Simulation summary

compound  space group  system  measured  theory  remark  result
Sc2Ti2BiSb  I4mm  -  -  r2SCAN  -  lattice constant a 4.074 Å; unit cell dimension c 15.56 Å; density 6.641 g/cm3; ⟨dNN⟩ 2.912 Å
MoWPt4Si6  Pm  -2% biaxial strain in the (001) plane  -  r2SCAN  -  longest Mo–X distance (X = first-shell neighbor) 2.981 Å; out-of-plane strain ε⊥ for the (001) orientation 1.587 %
SnP  R-3m  -  -  rev-vdW-DF2  -  bulk modulus K 37 GPa
BGaIn3P5  R3m  -  -  PET-OMat-S (machine-learned potential)  without LO-TO splitting  highest-frequency Γ mode without LO–TO splitting 692 cm-1
Fe7Ni3  C2/m  uniaxially strained by +2% along [001]  unstrained Fe0.7Ni0.3 (alloy, fcc, Fm-3m): saturation moment per atom = 1.16 μB (powder, 5 K, 5 μm single-crystal particles, magnetization curve extrapolation)  LDA  -  magnetic moment per atom 1.6 μB per atom
Cl2Cs2F4Hf  C2/m  -  -  PBEsol  -  min. optical phonon freq. at Γ (imag. as negative) 27.30 cm-1
GdO2  C2/m  -  -  PBEsol  -  lattice constant a 6.545 Å; cell length b 3.877 Å; unit cell dimension c 6.277 Å; density 7.964 g/cm3; ⟨dNN⟩ 2.002 Å; interaxial angle β in the conventional cell 97.70 degrees
CrGeMn2S6  R3  uniaxial [0001] strain of +4.5%, laterally clamped  -  PBEsol  -  N(E) within ~0.2 eV of EF 0.663 states/eV per atom; spin polarization around the Fermi energy -38.78 %; largest local magnetic moment (spin contribution) 2.445 μB; total energy per atom referenced to zero strain 14.41 meV atom⁻¹; σ (uniaxial, tension positive) 5.016 GPa
AlPt3  Pm-3m  (111) biaxial strain, ε = -1%  -  LAK  -  V/N 15 Å³/atom
Ga5InSe3Te3  Cm  (001) biaxial strain, ε = +0.5%  -  rev-vdW-DF2  -  V/N 29 Å³/atom
CsRbHg4As2  Pmm2  -  -  AM05  doubtful: it includes the strain energy of another functional's geometry  E_f -0.1 eV/atom
Al3CoCu2  P4/mmm  -  -  HSE06  -  magnetic moment per atom 0.1 μB per atom
GaSb3S2Se2Te2  Cm  -  -  rev-vdW-DF2  -  E_f -0.3 eV/atom
Hf2LaNaO6  P4/mmm  -  -  MACE-MPA-0 (machine-learned potential)  -  min. optical phonon freq. at Γ (imag. as negative) -71.83 cm-1
BiNa2Rb  Pmmn  -  -  r2SCAN  -  E_f -0.5 eV/atom
Ge4Ni4Ti3  Immm  under 6 GPa  -  r2SCAN  -  V/N 13 Å³/atom
HfSe5Te3W3  P3m1  -  -  HSE06  doubtful: it includes the strain energy of another functional's geometry  E_f -0.3 eV/atom
Cu5Fe3  P2/m  -  -  MACE-MPA-0 (machine-learned potential)  -  bulk modulus K 140 GPa
NbReSe8Ta2  Pmm2  -  -  PET-OMat-S (machine-learned potential)  doubtful: it includes the strain energy of another functional's geometry  E_f -0.7 eV/atom
LaInMgTeSe2  Pm  -  -  rev-vdW-DF2  -  calculated minimum direct band gap 1.569 eV
MnV4  R-3m  at the lattice parameters of V4W  -  r2SCAN  -  ⟨dNN⟩ 2.559 Å; mean Mn-site bond distance (CN = 8) 2.585 Å
modified spinel Mg2O4Si  -  under 5 GPa  Mg2O4Si (Imma) at ambient pressure: volume = 9.61 Å³/atom (diffraction)  CHGNet 0.3.0+D3(BJ) (machine-learned potential)  -  V/N 9 Å³/atom
LiP2S6V  P2/c  -  -  BEEF-vdW  not the ground state  N(E) within ~0.4 eV of EF 0.213 states/eV per atom; spin polarization around the Fermi energy 78.99 %; largest local magnetic moment (spin contribution) 1.810 μB
CdLa2NiO6  R-3  at the lattice parameters of La2NiZnO6  -  r2SCAN  -  average electron effective mass 1.83 m₀